BaYMn2O5 (P4/nmm) by r2SCAN+U -> largest atomic magnetic moment 3.88 μB, spontaneous magnetization 0.00 T, abs((N_↑ − N_↓)/(N_↑ + N_↓)) at E_F 0.00 %, energy of the lowest non-ferromagnetic order relative to the ferromagnetic state -76 meV per magnetic atom; vs measured: ordered moment 2.91 μB (for Mn, powder neutron diffraction), saturation moment per atom 0.1056 μB (powder, magnetization)
CaFeO3 (P21/c) by HSE06 -> largest atomic magnetic moment 3.86 μB, spontaneous magnetization 0.88 T; vs measured: ordered moment 3.5 μB (for Fe, the larger of two sites' moments, by neutron diffraction)
VSe (P6_3/mmc, No. 194) by r²SCAN -> largest atomic magnetic moment 2.38 μB, spontaneous magnetization 0.00 T, energy of the lowest non-ferromagnetic order relative to the ferromagnetic state -240 meV per magnetic atom
FeMnB4 (Pmc2_1, No. 26) by r²SCAN -> largest atomic magnetic moment 0.70 μB, spontaneous magnetization 0.27 T, abs((N_↑ − N_↓)/(N_↑ + N_↓)) at E_F 100 %, energy of the lowest non-ferromagnetic order relative to the ferromagnetic state 8 meV per magnetic atom
Mg2CuSe6 (P-3, No. 147) by r2SCAN+rVV10 (remark: the magnetic order is undecided) -> largest atomic magnetic moment 0.21 μB, spontaneous magnetization 0.03 T, abs((N_↑ − N_↓)/(N_↑ + N_↓)) at E_F 5 %, energy of the lowest non-ferromagnetic order relative to the ferromagnetic state 0.0 meV per magnetic atom
UKS3 (P6_3/mmc, No. 194) by r²SCAN -> largest atomic magnetic moment 1.19 μB, spontaneous magnetization 0.00 T, energy of the lowest non-ferromagnetic order relative to the ferromagnetic state -20 meV per magnetic atom
WMn2ZnN4 (I-42m, No. 121) by HSE06 -> largest atomic magnetic moment 3.92 μB, spontaneous magnetization 0.00 T, energy of the lowest non-ferromagnetic order relative to the ferromagnetic state -198 meV per magnetic atom
Ru6ThY2 (R-3m, No. 166) by r²SCAN (remark: the magnetic order is undecided) -> largest atomic magnetic moment 0.40 μB, spontaneous magnetization 0.02 T, abs((N_↑ − N_↓)/(N_↑ + N_↓)) at E_F 1 %, energy of the lowest non-ferromagnetic order relative to the ferromagnetic state -2 meV per magnetic atom
NbC8 (P6/mmm, No. 191) by r²SCAN -> largest atomic magnetic moment 1.15 μB, spontaneous magnetization 0.26 T, abs((N_↑ − N_↓)/(N_↑ + N_↓)) at E_F 8 %, energy of the lowest non-ferromagnetic order relative to the ferromagnetic state 12 meV per magnetic atom
InGeF6 (R-3, No. 148) by r2SCAN+rVV10 -> largest atomic magnetic moment 0.18 μB, spontaneous magnetization 0.00 T, abs((N_↑ − N_↓)/(N_↑ + N_↓)) at E_F 0.00 %, energy of the lowest non-ferromagnetic order relative to the ferromagnetic state -23 meV per magnetic atom
NiNa6O4 (Cc, No. 9) by r2SCAN+U (remark: the magnetic order is undecided) -> largest atomic magnetic moment 1.60 μB, spontaneous magnetization 0.16 T, energy of the lowest non-ferromagnetic order relative to the ferromagnetic state 0.0 meV per magnetic atom
Ni8NaK15O16 (Cm, No. 8) by r2SCAN+U -> largest atomic magnetic moment 1.37 μB, spontaneous magnetization 0.00 T, energy of the lowest non-ferromagnetic order relative to the ferromagnetic state -7 meV per magnetic atom
MnLiF3 (Cc, No. 9) by r2SCAN+U -> largest atomic magnetic moment 4.22 μB, spontaneous magnetization 0.00 T, energy of the lowest non-ferromagnetic order relative to the ferromagnetic state -13 meV per magnetic atom
V2Mn2BaO8 (R-3, No. 148) by r2SCAN+U -> largest atomic magnetic moment 4.16 μB, spontaneous magnetization 0.00 T, energy of the lowest non-ferromagnetic order relative to the ferromagnetic state -56 meV per magnetic atom
2H-NbSe2 by r²SCAN (remark: the magnetic order is undecided) -> largest atomic magnetic moment 0.56 μB, spontaneous magnetization 0.15 T, abs((N_↑ − N_↓)/(N_↑ + N_↓)) at E_F 64 %, energy of the lowest non-ferromagnetic order relative to the ferromagnetic state 1 meV per magnetic atom
Hg2Ta3Se6 (P3m1) by r2SCAN+rVV10 (remark: the magnetic order is undecided) -> largest atomic magnetic moment 0.38 μB, spontaneous magnetization 0.10 T, abs((N_↑ − N_↓)/(N_↑ + N_↓)) at E_F 32 %, energy of the lowest non-ferromagnetic order relative to the ferromagnetic state 1 meV per magnetic atom
V2CuK2O7 (P-42_1m, No. 113) by r2SCAN+rVV10 -> largest atomic magnetic moment 0.65 μB, spontaneous magnetization 0.00 T, energy of the lowest non-ferromagnetic order relative to the ferromagnetic state -1 meV per magnetic atom
Cr2InTe4 (Fd-3m, No. 227) by r²SCAN -> largest atomic magnetic moment 3.45 μB, spontaneous magnetization 0.39 T, abs((N_↑ − N_↓)/(N_↑ + N_↓)) at E_F 76 %, energy of the lowest non-ferromagnetic order relative to the ferromagnetic state 58 meV per magnetic atom
Sc2O (P4_2/mnm, No. 136) by r²SCAN -> largest atomic magnetic moment 0.09 μB, spontaneous magnetization 0.00 T, abs((N_↑ − N_↓)/(N_↑ + N_↓)) at E_F 0.00 %, energy of the lowest non-ferromagnetic order relative to the ferromagnetic state -7 meV per magnetic atom
Hg2Ni3SbO8 (P43212) by r2SCAN+U -> largest atomic magnetic moment 1.68 μB, spontaneous magnetization 0.00 T, energy of the lowest non-ferromagnetic order relative to the ferromagnetic state -1 meV per magnetic atom
Mn10LiAs4Te4 (P-42m, No. 111) by r²SCAN (remark: the magnetic order is undecided) -> largest atomic magnetic moment 4.11 μB, spontaneous magnetization 0.03 T, energy of the lowest non-ferromagnetic order relative to the ferromagnetic state -342 meV per magnetic atom
CrAuAg2S4 (Pbam, No. 55) by r²SCAN -> largest atomic magnetic moment 2.74 μB, spontaneous magnetization 0.00 T, energy of the lowest non-ferromagnetic order relative to the ferromagnetic state -3 meV per magnetic atom
Ca10Cr4O25P2 (P1, No. 1) by r2SCAN+U (remark: the magnetic order is undecided) -> largest atomic magnetic moment 0.78 μB, spontaneous magnetization 0.09 T, energy of the lowest non-ferromagnetic order relative to the ferromagnetic state 0.0 meV per magnetic atom
HfFe3 (P63/mmc) by r²SCAN -> largest atomic magnetic moment 2.64 μB, spontaneous magnetization 1.27 T, abs((N_↑ − N_↓)/(N_↑ + N_↓)) at E_F 2 %, energy of the lowest non-ferromagnetic order relative to the ferromagnetic state 80 meV per magnetic atom